{"formula": "Na2CdSnSe4", "sg": "C2/m", "case": "(010) surface, 4.0 Å film", "xc": "PBE0@PBE", "electron affinity [eV]": 2.94}
{"formula": "BaCuTeF", "sg": "P4/nmm", "xc": "LDA", "volume [Å³/atom]": 21.3}
{"formula": "Ni2CuAu5", "sg": "P2/m", "xc": "PBEsol", "remark": "doubtful: it includes the strain energy of another functional's geometry", "formation energy [eV/atom]": 0.09}
{"formula": "Mo4S3Se2Te3", "sg": "Cm", "case": "neutral vacant Mo site (next to 1 S, 2 Se and 3 Te), relative to the pure elements, supercell of 24 atoms", "xc": "PET-OMAD-S (machine-learned potential)", "remark": "doubtful: it includes the strain energy of another functional's geometry", "formation energy [eV]": 3.61}
{"formula": "ScH2Cl(11-20) surface", "sg": "P6/mmm", "case": "film 7.1 angstroms in thickness", "xc": "PBE", "surface energy [J/m2]": 0.41}
{"formula": "TaNbN2 (tantalum niobium nitride)", "sg": "Cm", "case": "neutral vacant Ta site (site 1 of 2), relative to the pure elements, supercell of 24 atoms", "xc": "PET-OMAD-S (machine-learned potential)", "formation energy [eV]": 2.64}
{"formula": "NbBiCl (niobium bismuth chloride)", "sg": "P3m1", "case": "nanosheet, 4 monolayers", "xc": "LDA", "calculated band gap [eV]": 0.00}
{"formula": "TiSiC2(11-20) surface", "sg": "R3m", "case": "film 7.9 angstroms in thickness", "xc": "SevenNet-l3i5 (machine-learned potential)", "surface energy [J/m2]": 1.66}
{"formula": "alpha-PtO2", "sg": "P-3m1", "case": "nanosheet, 2 monolayers", "xc": "PBE+D3(BJ)", "electron affinity [eV]": 5.41}
{"formula": "B2 NiMn", "sg": "Pm-3m", "case": "(110) surface, 8.1 Å film", "xc": "PBEsol", "net magnetic moment [μB/atom]": 2.14}
{"formula": "Sc2InN3 (scandium indium nitride)", "sg": "Immm", "case": "Ti at the Sc position, 1 out of 10", "xc": "PBEsol", "calculated widest gap near the Fermi level [eV]": 0.949, "calculated gap between filled and empty levels [eV]": 0.000}
{"formula": "Ni", "sg": "Fm-3m", "case": "Cd substituting for Ni, 1 in 27", "xc": "PBE", "density of states within about 0.4 eV of the Fermi level [states/eV per atom]": 1.473, "spin polarisation near the Fermi level [%]": -65.84, "net spin moment of the cell [μB]": 15.6, "largest spin moment on one atom [μB]": 0.658}
{"formula": "Si3C2Ge", "sg": "P21", "case": "neutral vacant Ge site, 24-atom supercell", "xc": "PBE", "density of states within about 0.4 eV of the Fermi level [states/eV per atom]": 0.155}
{"formula": "monoclinic ZrO2", "sg": "P21/c", "case": "neutral Li interstitial, 24-atom cell", "xc": "PBE", "largest shift of a host atom [Å]": 0.208}
{"formula": "In9Ga3Se6Te5S", "sg": "P31m", "xc": "PBE+D3(BJ)", "formation energy [eV/atom]": -0.37}
{"formula": "BP", "sg": "Imm2", "case": "neutral B antisite on the P site, -1.2% biaxial (110) strain, 32-atom supercell, P-rich conditions", "xc": "LDA", "remark": "doubtful: it includes the strain energy of another functional's geometry", "formation energy [eV]": 4.19}
{"formula": "monoclinic HfO2", "sg": "P21/c", "case": "(010) surface, 7.8 Å film", "xc": "HSE06@PBE", "ionization energy [eV]": 5.04}
{"formula": "WMoSeTe3", "sg": "P3m1", "case": "neutral vacant Te site (site 3 of 3), relative to the pure elements, supercell of 24 atoms", "xc": "rev-vdW-DF2", "formation energy [eV]": 2.48}
{"formula": "rutile CrO2", "sg": "P42/mnm", "case": "(100) surface, 6.6 Å film", "xc": "PBEsol", "surface energy [J/m2]": 1.19}
{"formula": "Al2GaP2As", "sg": "P3m1", "case": "(11-20) surface, 7.8 Å film", "xc": "PBEsol", "mean distance to the nearest neighbour [Å]": 2.351, "distance between the film's outermost nuclei [Å]": 6.559, "shortest distance between two atoms [Å]": 2.322}
{"formula": "In2PO5", "sg": "P-1", "xc": "mBJ", "calculated band gap [eV]": 3.24}
{"formula": "CdZnTe2 (cadmium zinc telluride)", "sg": "P3m1", "case": "(11-20) slab, film 11.3 angstroms in thickness", "xc": "WC", "calculated smallest direct gap [eV]": 1.612}
{"formula": "rock-salt YSb", "xc": "PBE", "lattice constant a [Å]": 6.203, "density [g/cm³]": 5.862, "mean distance to the nearest neighbour [Å]": 3.102, "mean distance from Sb to its 6 nearest neighbours [Å]": 3.102, "expt.": "a = 6.165 Å (single crystal, 293 K, single-crystal X-ray diffraction), density 5.97 g/cm³ (cubic)"}
{"formula": "Y2AlSnSi2 (yttrium aluminum tin silicide)", "sg": "C2/m", "case": "(010) slab, film 8.3 angstroms in thickness", "xc": "revPBE", "surface energy [J/m2]": 0.85}